Crystal, Symmetry, System, Method, Volume per atom [Å³/atom], expt.
orthorhombic germanium monoselenide, -, +1% biaxial strain in the (100) plane, rVV10, 25.4, unstrained GeSe (Pnma): volume = 22.57 Å³/atom (diffraction)
Zr3Mn2Si3, "Amm2, No. 38", -, DFT (PBE), 17.5, -
Bi4AsO4I, C2/m, -, SevenNet-l3i5 (machine-learned potential), 21.0, -
Eu2NiP3, Pnma, -, PBE+U, 21.4, -